Crystal & Space group & System & Functional & Remark & Result & experimental value \\
\hline
FeGe$_{2}$ (iron digermanide) & I4/mcm & - & AM05 & in its own antiferromagnetic order & magnetic moment 0.00 μB/atom & - \\
orthorhombic yttrium orthoaluminate & - & - & SCAN & - & bulk modulus 212 GPa & bulk modulus 192 GPa (isothermal equation of state from diffraction to 8.8 GPa) \\
GdRh & Pm-3m & - & B3LYP & - & volume 21.5 Å³/atom & volume 20.27 Å³/atom (diffraction) \\
Mn$_{3}$Sn & P6$_{3}$/mmc & - & r²SCANh & - & lattice constant a 5.880 Å; lattice constant c 4.743 Å & a = 5.674, c = 4.537 Å (Ni3Sn (D0_19) type, Sn-saturated at 475-635 C, X-ray diffraction) \\
CrB (chromium monoboride) & Cmcm & - & PBE+D3 & - & volume 8.1 Å³/atom & volume 8.55 Å³/atom (diffraction) \\
perovskite KCoF3 & Pm-3m & - & HSEsol & - & lattice constant a 4.026 Å & a = 4.08 Å (perovskite, cubic or pseudocubic cell) \\
B2 LaMg & - & - & revPBE & - & formation energy -0.12 eV/atom & formation enthalpy -24.3 kJ/mol, or -0.126 eV/atom (298 K) \\
alpha-lithium oxide & - & - & vdW-DF3-opt2 & - & elastic constant C33 210 GPa; elastic constant C44 61.0 GPa; elastic constant C66 61.0 GPa & C44 59 GPa (300 K, inelastic neutron scattering) \\
UAl$_{3}$ (uranium trialuminide) & Pm$\bar{3}$m & - & revTPSS & - & formation energy -0.12 eV/atom & formation enthalpy -27.3 kcal/mol (298 K) \\
CsOs2O6 & Fd-3m & - & rev-vdW-DF2 & - & spin moment of Os 0.00 μB & - \\
CsNbB$_{2}$O$_{6}$ & Pmn2$_{1}$ & geometry: r2SCAN & HSE06 with spin-orbit coupling & - & calculated band gap 4.81 eV & - \\
chalcopyrite silver gallium telluride & - & - & PBE0 & - & calculated least direct gap 1.79 eV & band gap 1.32 eV (chalcopyrite, direct) \\
Sr2ZnSn2OS6 & P-421m & - & AM05 & - & lattice constant a 9.675 Å; lattice constant c 6.323 Å & a = 9.664, c = 6.33 Å (tetragonal) \\
pyrophanite (manganese titanate) & R$\bar{3}$ & using the r2SCAN+U-optimized structure & PBEsol+DMFT at 600 K, paramagnetic & - & calculated band gap 3.50 eV & - \\
Ag$_{8}$SiS$_{6}$ & Pna2$_{1}$ & - & optB88-vdW & it relaxed far from the starting structure & formation energy -0.23 eV/atom & - \\
uvarovite garnet Ca$_{3}$Cr$_{2}$Si$_{3}$O$_{12}$ & - & - & revPBE & - & elastic constant C33 258 GPa; elastic constant C44 74.3 GPa; elastic constant C66 74.3 GPa & C44 84 GPa (uvarovite, garnet, single crystal, 298 K) \\